Simulation summary

| compound | space group | case | experimental value | functional | remark | highest zone-center phonon frequency [cm⁻¹] |
|---|---|---|---|---|---|---|
| rocksaline MgMoN2 | - | +2.4% equibiaxial strain in (11-20) | - | PBEsol | without LO-TO splitting | 746 |
| Na2LaYSe4 | P2/m | - | - | r²SCAN | without LO-TO splitting | 206 |
| Ti4NiCu | P4/mmm | - | - | PBEsol | without LO-TO splitting | 317 |
| VNi2Ag | P4/mmm | - | - | PBEsol | without LO-TO splitting | 291 |
| Fe4Ga3Ge | P4/mmm | - | - | SevenNet-l3i5 (machine-learned potential) | without LO-TO splitting | 289 |
| NaAgLiSb | P63mc | +1% biaxial strain in the (0001) plane, other dimensions held | - | PET-OMat-S (machine-learned potential) | without LO-TO splitting | 299 |
| AlB2-type ScZn2 | - | - | - | PBEsol | without LO-TO splitting | 227 |
| PtSn | P63/mmc | using the TiSn cell parameters | - | r²SCAN | without LO-TO splitting | 138 |
| NbRh | P2/m | at 12 GPa | - | PET-OMat-S (machine-learned potential) | without LO-TO splitting | 237 |
| CdSiN2 | R-3m | - | - | PET-OMat-S (machine-learned potential) | without LO-TO splitting | 1197 |
| Rh4Sn3Pb5 | P-43m | - | - | r²SCAN | without LO-TO splitting | 153 |
| Pb2ZrTiO6 | Cm | -4.5% biaxial strain in the (010) plane, other dimensions held | - | MACE-MPA-0 (machine-learned potential) | without LO-TO splitting | 825 |
| AlB3N3As | Pm | - | - | SevenNet-l3i5 (machine-learned potential) | without LO-TO splitting | 941 |
| SrBi2ZrO6 | R3 | at 4 GPa | - | r²SCAN | without LO-TO splitting | 634 |
| La2Mn2O3S2 | I4/mmm | - | - | r²SCAN | not the ground state; without LO-TO splitting | 491 |
| hexagonal diamond silicon | - | - | highest zone-centre phonon = 516 cm⁻¹ (4-layer polytype, powder, Raman at room temperature) | PBEsol | without LO-TO splitting | 503 |